Computed values

Crystal & Symmetry & System & Functional & Remark & Result & measured \\
\hline
LaFeIrSi2 & I-4m2 & - & r²SCAN & - & density of states within about 0.2 eV of the Fermi level 0.491 states/eV per atom & - \\
Zn2Ge & Fm-3m & - & r²SCAN & - & density of states within about 0.2 eV of the Fermi level 0.177 states/eV per atom; mean Fermi velocity 10.44 10⁵ m/s & - \\
Nb5Mn4Rh & P4/mmm & - & PBEsol & - & density of states within about 0.2 eV of the Fermi level 0.737 states/eV per atom & - \\
Sr4Pd2Au & R-3m & - & vdW-DF-C09 & - & density of states within about 0.2 eV of the Fermi level 0.565 states/eV per atom & - \\
ordered ScSe0.2S0.8 & Immm & -1% [100] uniaxial strain & PBEsol & - & density of states within about 0.2 eV of the Fermi level 0.530 states/eV per atom; energy relative to the unstrained cell 0.591 meV/atom; uniaxial stress, positive in tension -1.037 GPa & - \\
TiAlO3 & R-3 & +1.5% biaxial strain in the (0001) plane & PBEsol & - & density of states within about 0.2 eV of the Fermi level 0.407 states/eV per atom; spin polarisation near the Fermi level 98.91 %; largest spin moment on one atom 0.831 μB; energy relative to the unstrained cell 5.371 meV/atom; mean in-plane stress, positive in tension 6.176 GPa & - \\
Ir7Sn & Fm-3m & - & PBEsol & - & density of states within about 0.2 eV of the Fermi level 0.798 states/eV per atom & - \\
MoB-type tungsten monoboride & - & +1.5% [100] uniaxial strain & r²SCAN+rVV10 & - & density of states within about 0.2 eV of the Fermi level 0.279 states/eV per atom; energy relative to the unstrained cell 3.063 meV/atom; uniaxial stress, positive in tension 6.562 GPa & - \\
Ba2CoAu & R3m & with the lattice vectors of Ba2IrAu & r²SCAN & - & density of states within about 0.2 eV of the Fermi level 1.507 states/eV per atom; spin polarisation near the Fermi level -55.88 %; largest spin moment on one atom 1.837 μB & - \\
SrY4Te5 & R-3m & - & r²SCAN & doubtful & density of states within about 0.2 eV of the Fermi level 0.415 states/eV per atom & - \\
V3W3RhGa & R3 & - & MGGAC & - & density of states within about 0.2 eV of the Fermi level 1.214 states/eV per atom & - \\
hcp nickel & P6_3/mmc & - & r²SCAN+rVV10 & - & density of states within about 0.2 eV of the Fermi level 1.535 states/eV per atom; mean Fermi velocity 2.548 10⁵ m/s; spin polarisation near the Fermi level -81.16 %; shear modulus (Hill average) 91.77 GPa; Young's modulus (Hill average) 240.5 GPa; largest spin moment on one atom 0.749 μB & Ni (Fm-3m): shear modulus = 80 GPa, ordered moment = 0.62 μB (for Ni, neutron scattering); Ni (fcc, Fm-3m): Young's modulus = 205 GPa (polycrystal) \\
MoCo5 & Cmmm & with the lattice vectors of FeCo5 & LDA & - & density of states within about 0.2 eV of the Fermi level 1.472 states/eV per atom; spin polarisation near the Fermi level -10.41 %; largest spin moment on one atom 0.889 μB & - \\
CoTa & Pm-3m & - & LDA & not the ground state & density of states within about 0.2 eV of the Fermi level 1.560 states/eV per atom; mean Fermi velocity 3.456 10⁵ m/s; largest spin moment on one atom 0.000 μB & - \\
2H-TaS2 & P63/mmc & +0.5% biaxial strain in the (0001) plane & mBEEF & - & density of states within about 0.2 eV of the Fermi level 0.792 states/eV per atom & - \\
Lu2BiO2 & I4/mmm & at a pressure of 4 GPa & MS-PBEl & - & density of states within about 0.2 eV of the Fermi level 0.106 states/eV per atom & - \\